{"formula": "Cs₂SiF₆", "sg": "#225", "xc": "r2SCAN", "density [g/cm³]": 3.863, "mean distance to the nearest neighbour [Å]": 2.030, "lattice constant a [Å]": 8.885, "mean distance from the Cs site to its 12 nearest neighbours [Å]": 3.184, "experiment": "a = 8.89 Å (K2PtCl6 type (J1_1))"}
{"formula": "LiPtAl2", "sg": "Fm-3m", "xc": "PBEsol", "density [g/cm³]": 7.728, "mean distance to the nearest neighbour [Å]": 2.614, "lattice constant a [Å]": 6.037, "mean distance from the Pt site to its 8 nearest neighbours [Å]": 2.614, "experiment": "a = 5.991 Å (diffraction)"}
{"formula": "Bi₃In₅", "sg": "#160", "xc": "PBE", "density [g/cm³]": 8.155, "mean distance to the nearest neighbour [Å]": 3.169, "lattice constant c [Å]": 10.84, "mean distance from the In site to its 3 nearest neighbours [Å]": 3.209}
{"formula": "Hf₂C", "sg": "#166", "xc": "PBEsol", "density [g/cm³]": 12.82, "mean distance to the nearest neighbour [Å]": 2.252, "lattice constant a [Å]": 3.256, "lattice constant c [Å]": 15.62, "mean distance from the Hf site to its 3 nearest neighbours [Å]": 2.252}